When HgK (space group P-1) (+3% biaxial strain in the (001) plane, other dimensions held) is calculated with DFT (PBEsol), the mean NN distance is 3.282 Å, the smallest first-neighbour distance of potassium is 3.524 Å and the longest K–X distance (X = first-shell neighbor) is 4.363 Å. When Fe2CeDySi2 (space group P4mm) (+1% biaxial strain in the (001) plane, other dimensions held) is calculated with PET-OMat-S (machine-learned potential), the strain energy per atom is 2.802 meV/atom and the ⟨σ∥⟩ (tension positive) is 2.452 GPa. We ran r2SCAN meta-GGA on ScCsRb2F6 (space group I4/m) (+1.2% biaxial strain in the (110) plane) and found that its effective mass of electrons is 0.52 m_0. When alpha-NaOH (-0.5% uniaxial strain along [100]) is calculated with revPBE+D3(BJ) (remark: doubtful), the harmonic average of the effective mass of holes over crystal directions is 1.551 m_0. When Ti2SnPb3O9 (space group Pmm2) is calculated with DFT (PBE) (remark: doubtful), the harmonic average of the effective mass of holes over crystal directions is 0.656 m_0. When In5NP2As2 (space group R3m) is calculated with PET-OMAD-S (machine-learned potential) (remark: without LO-TO splitting), the top zone-centre optical mode is 499 cm⁻¹. We ran DFT-LDA on a two-dimensional crystal of ZrHfSe2Te2 (+3.6% biaxial strain in its plane) (remark: doubtful) and found that its vacuum work function is 4.96 eV. We ran r2SCAN meta-GGA on Nb2ZrHfN4 (space group Pmm2) (-2% biaxial strain in the (001) plane) and found that its longest Nb–X distance (X = first-shell neighbor) is 2.252 Å and its ε⊥ (normal to the (001) plane) is 1.229 %. We ran PET-OMat-S (machine-learned potential) on Ni2PtTaSi4 (space group Pm) (remark: without LO-TO splitting) and found that its top zone-centre optical mode is 412 cm⁻¹. We ran PW91 on CO2 (space group C2) and found that its computed band gap Eg is 7.55 eV. When YAuH4 (space group Cmmm) (at 4.5 GPa) is calculated with PBE+D3(BJ) (remark: doubtful: the k-mesh, or the interpolation on it, may be too coarse), the average DOS within approximately ±0.2 eV of the Fermi level is 0.089 states/eV per atom. We ran GFN1-xTB (tight binding) on Mo3TaS8 (space group P-6m2) (+4.5% biaxial strain in the (0001) plane) (remark: doubtful: it relaxed to a cell whose proportions differ from the given one's by over 8%) and found that its average DOS within approximately ±0.4 eV of the Fermi level is 0.253 states/eV per atom, its strain energy per atom is 39.59 meV/atom and its ⟨σ∥⟩ (tension positive) is 7.382 GPa. When cubic SrSnO3 (space group Pm-3m) is calculated with DFT-LDA, the G_VRH is 101.3 GPa, the modulus of elasticity (Hill average) is 254.4 GPa, the C11 is 335.8 GPa, the C12 is 92.37 GPa and the C44 is 89.62 GPa. When AlInZn3O6 (space group R3m) is calculated with r2SCAN meta-GGA, the effective mass of electrons is 0.23 m_0. We ran BLYP on MoNb (space group Cmmm) and found that its lowest q = 0 optical phonon frequency ν_opt (minus sign if imaginary) is 170.1 cm⁻¹. We ran DFT-LDA on Pb2SrCaTi4O12 (space group I4/mmm) (on the lattice of Ba2SrCaTi4O12) and found that its mean NN distance is 2.090 Å and its average distance from the Pb site to its 12 nearest neighbors is 2.776 Å. We ran DFT-LDA on Ba3Zr2SnO9 (space group Cmmm) (at 10 GPa) and found that its computed band gap Eg is 3.79 eV. When a two-dimensional crystal of SnTiS2Se2 (+1.5% biaxial strain in its plane) is calculated with revPBE, the computed band gap Eg is 0.00 eV. When PtSnSe4 (space group P2/m) is calculated with PBE+D3(BJ), the average volume per atom is 22.4 Å³ per atom. We ran rev-vdW-DF2 on SnSe (space group P4/nmm) and found that its calculated density is 5.965 g/cc, its mean NN distance is 2.892 Å, its a is 5.145 Å, its unit cell dimension c is 4.158 Å and its average distance from the Se site to its 4 nearest neighbors is 2.892 Å. In experiments on SnSe (Pnma), the density is 6.179 g/cm³ (273 K). We ran HSE06@PBE on SnHfSr2O6 (space group C2/m) and found that its computed minimum direct band gap is 5.689 eV. We ran DFT-LDA on Sr2SnTiO6 (space group I4/m) (-1% biaxial strain in the (100) plane) and found that its computed minimum direct band gap is 3.128 eV. When baddeleyite-type HfO2 (-1.5% biaxial strain in the (001) plane) is calculated with r2SCAN meta-GGA, the ⟨σ∥⟩ (tension positive) is -6.906 GPa. We ran DFT (PBE) on LaAlO3 (space group Imma) and found that its average volume per atom is 11.1 Å³ per atom. When LaAlO3 (Pm-3m) is measured, the volume is 11.08 Å³/atom (diffraction). When CoZnVGe2 (space group Pmma) is calculated with DFT (PBE), the maximum local spin moment is 0.000 μ_B. We ran DFT (PBE) on Mn (space group Im-3m) (remark: not the ground state) and found that its compression modulus is 250 GPa. Experiment gives Mn (I-43m) a bulk modulus of 118 GPa (293 K). We ran DFT (PBE) on GeFeH2 (space group Cmmm) and found that its calculated density is 6.312 g/cc, its mean NN distance is 1.904 Å, its a is 6.195 Å, its length of lattice vector b is 7.290 Å, its unit cell dimension c is 3.041 Å and its average distance from the Ge site to its 7 nearest neighbors is 2.170 Å. When ZnMgO2 (space group P3m1) is calculated with DFT-LDA, the energy relative to the P-4m2 phase is -12.51 meV/atom. When SnNi (space group Pm-3m) is calculated with SCAN, the average DOS within approximately ±0.2 eV of the Fermi level is 0.495 states/eV per atom and the average vF is 6.183 10⁵ m/s. When Cu7AgO4 (space group C2/m) (+4.5% biaxial strain in the (001) plane, other dimensions held) is calculated with DFT (PBE), the computed minimum direct band gap is 0.515 eV. We ran WC on In2PSb (space group P4/mmm) and found that its E_f is 0.07 eV/atom. We ran RPBE on ScLiSTe (space group Pmm2) (-1% biaxial strain in the (001) plane) and found that its computed band gap Eg is 0.00 eV.